First-principles data

Crystal  Space group  System  Theory  Remark  Result  lab value
MgZnO2  I41/amd  -  HSE06@PBE  -  theoretical band gap 3.77 eV  Mg0.5Zn0.5O (alloy): band gap 4.5 eV (film)
rutile GeO₂  -  [001]–[100] shear strain: +3.6%  PBEsol  -  elastic strain energy 5.397 meV per atom; tangential stress 5.086 GPa  -
AuSn₂I₇  P1̄  -  PBEsol  doubtful  hole effective mass (harmonic mean over directions) 0.542 m_e  -
ordered Mg₀.₈Zn₀.₂O  I4/m  -  PBEsol  -  θ_D from the mean sound velocity 797.6 K  -
Al₄NP₃  Amm2  +0.75% (001) biaxial strain  GFN1-xTB (tight binding)  -  volume per atom 19.5 Å³ per atom  -
ordered CsNa₀.₅Li₀.₅Te₀.₂₅Se₀.₇₅  Fmm2  -  r2SCAN  -  lowest zone-centre optic mode frequency (negative when imaginary) 37.01 cm-1  -
InGa3Sb2  P-3m1  -  r2SCAN  -  volume per atom 24.1 Å³ per atom  -
K2CuIrH6  P-3m1  +0.5% biaxial strain in the (0001) plane  GW (G0W0@r2SCAN)  -  theoretical band gap 3.31 eV  -
Al4SnSb2Te  I-42m  -  LMBJ  -  hole effective mass (harmonic mean over directions) 0.239 m_e  -
Li3SbS3Te  R3m  -  LDA  -  lowest zone-centre optic mode frequency (negative when imaginary) 51.17 cm-1  -
Sr3ZnGa3Si2  P-62m  -  PBEsol+D3(BJ)  -  volume per atom 21.5 Å³ per atom  -
10H-SiC  P3m1  ε_[0001] = +1%, uniaxial  SevenNet-l3i5 (machine-learned potential)  -  volume per atom 10.6 Å³ per atom  unstrained SiC (P3m1): volume 10.34 Å³/atom (diffraction)
SnPbSeS  C2/m  -  MACE-MPA-0 (machine-learned potential)  -  Hill-averaged shear modulus G_H 21.35 GPa; E_VRH 55.80 GPa; highest phonon frequency at q = 0 for the cell used in the calculation 186.6 cm-1; isotropic Poisson ratio (VRH) 0.307; aggregate compressional wave velocity V_P 3.413 km/s; polycrystalline shear wave velocity 1.801 km/s  -
RuPd3  Pm-3m  -  r2SCAN  -  volume per atom 14.5 Å³ per atom  -
In₇AsSb₆  R3m  -  MS1  doubtful: it includes the strain energy of another functional's geometry  heat of formation -0.14 eV/atom  -
ordered Mg₀.₅Zn₀.₅Te  Pmc2₁  -2.4% (100) biaxial strain  r2SCAN  without LO-TO splitting  highest phonon wavenumber at q = 0 (without LO–TO splitting) 270 cm-1  -
ordered InTe₀.₂₅Se₀.₅S₀.₂₅  Cm  -4.5% (100) biaxial strain  r2SCAN+D3(BJ)  -  lattice parameter a 17.84 Å; b-axis length 3.880 Å; length of lattice vector c 6.704 Å; crystallographic density D_x 5.617 g/cm³; mean distance to the closest neighbouring atom 2.590 Å; min. Se–1NN distance 2.595 Å  -
In₄B₂As₃Sb₃  P3m1  -  r2SCAN  -  heat of formation 0.24 eV/atom  -
ordered ZrNbAl₀.₅Ga₀.₅  Cmcm  -  PET-MAD-S 1.6 (machine-learned potential)  -  highest phonon frequency at q = 0 for the cell used in the calculation 320.3 cm-1  -
Ni₄PtMn  Cmmm  ε_[100] = +1.5%, uniaxial  HSE06  -  electronic density of states near the Fermi level (within about 0.2 eV) 0.293 states/eV per atom; spin polarization near the Fermi level -27.89 %; maximum local spin moment 4.177 Bohr magnetons; elastic strain energy 1.177 meV per atom; uniaxial stress (tension positive) 1.892 GPa  -
Cs2Pt3Te4  Fmmm  -  r2SCAN  -  volume per atom 34.7 Å³ per atom  -
Mo₂WHfSe₈  C2  -  rVV10  -  volume per atom 22.3 Å³ per atom  -
HfAl₂N₂  R3̄m  -  HSE06+D3(BJ)  -  C33 277.6 GPa; C44 103.4 GPa; isotropic Poisson ratio (VRH) 0.246  -
GaB₃N₃P  R3m  -  HSE12s  -  electron effective mass m* 0.43 m_e  -